First-principles data

- L21 GaMnRu2: r2SCAN energy of cohesion 4.99 eV atom⁻¹
- half-Heusler ZrNiSn (space group F-43m): revPBE polycrystalline shear modulus G 70.6 GPa, orientation-averaged Young's modulus 176 GPa, ν (polycrystalline) 0.247, elastic stiffness coefficient c11 222 GPa, elastic stiffness coefficient c12 63.1 GPa, elastic stiffness coefficient c13 63.1 GPa; vs experimental value: shear modulus = 85 GPa (half-Heusler, isotropic polycrystal, printed as c44, RUS), Young's modulus = 214 GPa (half-Heusler, polycrystal, RUS), Poisson's ratio = 0.262 (half-Heusler, polycrystal, PECS sintered)
- CrSc3O6 (space group No. 148): r2SCAN0 (remark: in its own antiferromagnetic order) net magnetic moment μ 0.0 μ_B/atom
- Ga2EuSe4 (space group No. 70): B3LYP calculated minimum direct energy gap 2.56 eV
- cubic Laves phase Al2Gd: optB86b-vdW polycrystalline shear modulus G 61.7 GPa, orientation-averaged Young's modulus 146 GPa, ν (polycrystalline) 0.187, elastic stiffness coefficient c11 166 GPa, elastic stiffness coefficient c12 33.8 GPa, elastic stiffness coefficient c13 33.8 GPa; vs experimental value: C11 = 169.3 GPa (4 K, measured elastic constants), C12 = 34.92 GPa (4 K, measured elastic constants)
- NbCsB2O6 (space group No. 31): PBE E_form -2.5 eV atom⁻¹
- NiYSi3 (space group No. 65): B3LYP a-axis lattice constant 3.965 Å, cell length b 21.032 Å, cell length c 4.009 Å; vs experimental value: a = 3.93, b = 21.021, c = 3.96 Å (single crystal, single-crystal X-ray diffraction, on the paper's own axes)
- scheelite YLF: PBEsol E_form -3.8 eV atom⁻¹